Computed values

DFT-PBEsol gives cubic K2AgRuF6 (space group Fm-3m) a magnetic moment of 0.10 μB/atom. DFT (LDA) gives trigonal VSnTiSe6 (space group P3m1) a magnetic moment of 0.12 μB/atom. DFT-PBE predicts that Y6Co2Ga (space group Immm) has a magnetic moment of 0.00 μB/atom. DFT-r2SCAN gives monoclinic KMo2Mn2O10 (space group C2/m) a magnetic moment of 0.47 μB/atom. DFT-PBE predicts that orthorhombic Mn4NiZn5 (space group Cmmm) has a magnetic moment of 1.07 μB/atom. DFT-r2SCAN predicts that monoclinic CoFe2CrO6 (space group C2/m) has a magnetic moment of 0.10 μB/atom. AM05 predicts that orthorhombic MnFeNi2 (space group Pmmm) (+1% equibiaxial strain in (001)) has a magnetic moment of 0.00 μB/atom. rSCAN predicts that L10 CoPt (magnetic moments reversed on every other (001) plane) has a magnetic moment of 0.00 μB/atom. In experiments on CoPt (P4/mmm), the net moment is 1.2 μB/atom. r2SCAN+rVV10 gives Sr2CrTiO6 (space group Fm-3m) a magnetic moment of 0.20 μB/atom. DFT-PBE gives cubic NiFe2 (space group Fm-3m) a magnetic moment of 2.17 μB/atom. DFT (LDA) gives monoclinic HfTi2VO8 (space group P2) (-2% uniaxial strain parallel to [010]) a magnetic moment of 0.08 μB/atom. PW91 predicts that Fe5Co3Pt2 (space group P4/mmm) (-3% biaxial strain in the (001) plane) has a magnetic moment of 1.94 μB/atom. DFT-r2SCAN gives rhombohedral SbNi3O6 (space group R3) a magnetic moment of 0.50 μB/atom. SCAN predicts that orthorhombic Fe2CoPt3Ni2 (space group Pmm2) (strained +6.75% in shear between [001] and [010]) has a magnetic moment of 1.41 μB/atom. mBJ gives CuCrO2 (space group C2/m) (at 20 GPa) a magnetic moment of 0.00 μB/atom. DFT (LDA) predicts that NiCu (space group Pm-3m) has a magnetic moment of 0.00 μB/atom. DFT-PBE gives orthorhombic Fe6CoPd (space group Amm2) a magnetic moment of 2.21 μB/atom. DFT-PBEsol gives Cu3Au-type PtNi3 (using the PtCu3 cell parameters) a magnetic moment of 0.63 μB/atom. Experiment gives unstrained PtNi3 (Cu3Au type (L1_2), ordered, Pm-3m) a saturation moment per atom of 0.38 μB (annealed, ordered; extrapolated to 0 K). DFT-PBE predicts that tetragonal Fe2CoNi (space group P4/mmm) (+1% equibiaxial strain in (001)) has a magnetic moment of 2.01 μB/atom. DFT (LDA) gives WTi3O8 (space group C2/m) (+0.75% biaxial strain in the (010) plane) a magnetic moment of 0.00 μB/atom. PBE+U gives LiMn3Ni2O8 (space group Imm2) a magnetic moment of 1.00 μB/atom. DFT-PBE predicts that CsKMoF6 (space group F-43m) has a magnetic moment of 0.22 μB/atom. DFT-r2SCAN gives orthorhombic CaVO3 (space group Pnma) a magnetic moment of 0.00 μB/atom. DFT-PBE gives hexagonal Hf2Mn3Al (space group P6_3/mmc) a magnetic moment of 0.00 μB/atom.